According to r²SCAN+D3(BJ), β-Ge3N4 (+2% equibiaxial strain in (0001), other strain components zero) (remark: doubtful) has a hole mass (harmonic mean over directions) of 3.640 m_e.

At the rSCAN level, AuBr (P42/ncm) (uniaxial strain ε = +2% along [100]) shows a calculated smallest direct gap of 1.741 eV.

At the DFT-LDA level, MgZn6O7 (R3m) shows a volume of 11.5 Å³ per atom.

According to DFT (PBE), Co3Pd5Ni2 (P3m1) (ε = +3% along [11-20], all other strain components zero) has a net moment of 0.84 μB per atom.

According to PBE+D3(BJ), ordered VS0.75Se0.5Te0.75 (P3m1) has an energy of formation of -0.62 eV per atom.

Measurements on ZrSi (Cmcm) find a volume of 17.49 Å³/atom (diffraction). According to PET-OMat-S (machine-learned potential), ZrSi (P63/mmc) has a volume of 20.8 Å³ per atom.

According to SevenNet-l3i5+D3(BJ) (machine-learned potential), CaSnO2 (P4mm) has a lowest optical phonon at the zone centre (negative if imaginary) of 143.3 cm⁻¹.

According to DFT (PBE), MoNbCN (R3m) has a density of states within about 0.2 eV of the Fermi level of 0.388 states/eV per atom and a mean Fermi velocity of 5.236 10⁵ m/s.

According to CHGNet 0.3.0+D3(BJ) (machine-learned potential), KMgNiO6I (P312) has a volume of 15.0 Å³ per atom.

At the r2SCAN meta-GGA level, HfMoCN (P3m1) shows a volume of 11.2 Å³ per atom.

At the DFT (PBEsol) level, matlockite-type SrFCl (P4/nmm) ((001)-plane biaxial strain: +1.2%) shows an energy relative to the unstrained cell of 1.076 meV/atom and a mean in-plane stress, positive in tension of 0.860 GPa.

At the rSCAN level, In2GaAl2Sb5 (Cm) shows a volume of 31.6 Å³ per atom.

According to r2SCAN meta-GGA, Li3Co3AgO6 (P1) has a net moment of 0.08 μB per atom.

According to r2SCAN meta-GGA, ordered Sr0.5Ca0.5Cd2As2 (C2/m) has a volume of 25.1 Å³ per atom.

At the PBE+D3(BJ) level, YPbPI2 (P-6m2) (under 6 GPa) (remark: without LO-TO splitting) shows a top optical phonon of 415 cm⁻¹.

According to PBE+U, Sr2LaCr2O7 (I4mm) has an energy of formation of -2.92 eV per atom.

At the MACE-MPA-0 (machine-learned potential) level, Sr2CdGeO5 (Pmm2) shows an energy of formation of -2.03 eV per atom.

At the PBEsol+D3(BJ) level, ordered GaTe0.6S0.4 (I4/mmm) shows a density of states within about 0.2 eV of the Fermi level of 0.348 states/eV per atom.

Measurements on unstrained MgO (Fm-3m) find a static permittivity of 9.65 (298 K, dielectric measurement). At the DFT (PBE) level, MgO ((111)-plane biaxial strain: -0.8%) shows a static permittivity of 10.2.

At the Stillinger-Weber (force field) level, Cd3Zn3Se2Te4 (P3m1) shows a bulk modulus of 50 GPa.

In experiments on Cd0.5Hg0.5O (C2/m), the volume is 15.04 Å³/atom (diffraction). According to RPBE, ordered Cd0.5Hg0.5O (P3m1) has a volume of 18.6 Å³ per atom.

At the DFT (PBEsol) level, ordered Si0.5Ge0.5 (I-4m2) shows a density of states within about 0.2 eV of the Fermi level of 0.363 states/eV per atom and a mean Fermi velocity of 13.20 10⁵ m/s.

Experimentally, unstrained CuTaS3 (Pnma) has a band gap of 1.24 eV (photoluminescence). At the DFT (PBE) level, CuTaS3 (Pnma) (ε = -2.25% along [001], all other strain components zero) shows a calculated band gap of 0.36 eV.

At the DFT (PBEsol) level, ordered Li3Cd0.5Zn0.5 (R-3m) (-3.6% equibiaxial strain in (0001), other strain components zero) shows a mean distance to the nearest neighbour of 2.677 Å, a shortest distance from Li to its first shell of neighbours of 2.662 Å and a longest distance from Li to its first shell of neighbours of 3.164 Å.